DFT results

| Crystal | Symmetry | System | Theory | Remark | Highest zone-center phonon frequency [cm⁻¹] | expt. |
|---|---|---|---|---|---|---|
| LiGaO2 | P4/mmm | - | PBE+D3 | doubtful; without LO-TO splitting | 697 | - |
| NaLi5As2 | P3m1, No. 156 | - | GGA-PBEsol | without LO-TO splitting | 424 | - |
| 1T-PtS2 | P-3m1, No. 164 | - | r²SCAN+D3(BJ) | without LO-TO splitting | 345 | PtS2 (P-3m1): highest zone-centre phonon = 343 cm⁻¹ (film, Raman) |
| zincblende CdTe | - | +1.5% shear, axes [110] and [001] | SevenNet-0 (machine-learned potential) | without LO-TO splitting | 127 | unstrained CdTe (F-43m): highest zone-centre phonon = 141 cm⁻¹ (Raman scattering) |
| zinc-blende InP | F-43m | -1.5% biaxial strain in the (001) plane | RPBE | without LO-TO splitting | 282 | unstrained InP (zinc blende (B3), F-43m): highest zone-centre phonon = 306.9 cm⁻¹ (confocal micro-Raman) |
| InAg2BiSb2 | R3m, No. 160 | - | PET-OMat-S (machine-learned potential) | without LO-TO splitting | 113 | - |
| Th2Ge | I4/mcm, No. 140 | - | r2SCAN meta-GGA | without LO-TO splitting | 169 | - |
| MgZnO2 | P3m1, No. 156 | +3% (0001) biaxial strain, out-of-plane dimension fixed | GGA-PBE | without LO-TO splitting | 481 | - |
| YScO3 | P3m1, No. 156 | - | GGA-PBEsol | without LO-TO splitting | 555 | - |
| InGaBSb3 | Cm | - | MACE-MPA-0 (machine-learned potential) | without LO-TO splitting | 429 | - |
| Ca2In2O5 | C2/c, No. 15 | - | r2SCAN meta-GGA | without LO-TO splitting | 763 | - |
| Ge2Si | C2/m, No. 12 | - | GGA-PBEsol | without LO-TO splitting | 462 | - |
| Mo2S2SeTe | P3m1, No. 156 | - | PET-MAD-S 1.6+D3(BJ) (machine-learned potential) | without LO-TO splitting | 418 | - |
| LiBiF6 | R-3, No. 148 | - | GGA-PBEsol | without LO-TO splitting | 540 | - |
| La2CuSnO6 | R-3, No. 148 | - | SevenNet-l3i5 (machine-learned potential) | without LO-TO splitting | 564 | - |
| In4SbAs2P | P-42m, No. 111 | - | GFN1-xTB (tight binding) | without LO-TO splitting | 318 | - |
| orthorhombic SiSe2 | Ibam, No. 72 | +3% biaxial strain parallel to (100) | DFT-LDA | doubtful: it relaxed to a cell whose proportions differ from the given one's by over 8%; without LO-TO splitting | 494 | unstrained SiSe2 (bulk chain structure of edge-sharing tetrahedra, Ibam): highest zone-centre phonon = 515 cm⁻¹ (Raman) |
| ZrTe2 | P-3m1, No. 164 | +3% biaxial strain parallel to (0001) | DFT-LDA | without LO-TO splitting | 212 | - |
| Ti2SiGe | Pmma, No. 51 | - | GGA-PBEsol | without LO-TO splitting | 403 | - |
| Ag2ZnSnS4 | I-42m | +1.8% shear strain between [110] and [001] | SevenNet-l3i5+D3(BJ) (machine-learned potential) | without LO-TO splitting | 324 | - |
| SiGe | Pmm2, No. 25 | +2.4% biaxial strain parallel to (001) | PET-OMat-S (machine-learned potential) | without LO-TO splitting | 442 | Si0.5Ge0.5 (diamond-type random alloy, Fd-3m): highest zone-centre phonon = 490 cm⁻¹ (film, 300 K, Raman scattering) |
| HfWO5 | Pm, No. 6 | - | PET-OMat-S (machine-learned potential) | without LO-TO splitting | 858 | - |
| TlGeBrI2 | Cm | - | MACE-MPA-0 (machine-learned potential) | without LO-TO splitting | 151 | - |
| K3Au3Sb2 | R-3m, No. 166 | uniaxial [0001] strain of +0.75% | PET-OMat-S (machine-learned potential) | without LO-TO splitting | 180 | - |
| GaAlAs2 | P3m1, No. 156 | -1% biaxial strain parallel to (0001) | SevenNet-0+D3(BJ) (machine-learned potential) | without LO-TO splitting | 308 | - |
| AlCu | R-3m, No. 166 | uniaxial [0001] strain of +1.2% | PW91 | without LO-TO splitting | 309 | - |
| AlN | P63/mmc | - | r2SCAN meta-GGA | without LO-TO splitting | 805 | AlN (F-43m): highest zone-centre phonon = 646 cm⁻¹ (film, infrared spectroscopic ellipsometry) |
| TaNb2AsO10 | Amm2, No. 38 | - | PET-OMat-S+D3(BJ) (machine-learned potential) | without LO-TO splitting | 974 | - |
| cubic LuH2 | - | -2% biaxial strain parallel to (001) | r2SCAN meta-GGA | without LO-TO splitting | 1250 | unstrained LuH2 (Fm-3m): highest zone-centre phonon = 1200 cm⁻¹ (powder, Raman spectroscopy) |
| stishovite (SiO2) | P42/mnm | at 12 GPa | GGA-PBE | without LO-TO splitting | 956 | SiO2 (rutile (stishovite), P42/mnm) at ambient pressure: highest zone-centre phonon = 967 cm⁻¹ (Raman scattering) |
| LiGaSe2 | R3m, No. 160 | +3.6% shear, axes [1-100] and [0001] | GGA-PBE | without LO-TO splitting | 408 | - |
| Al5P2As3 | R3m | - | GFN1-xTB (tight binding) | without LO-TO splitting | 423 | - |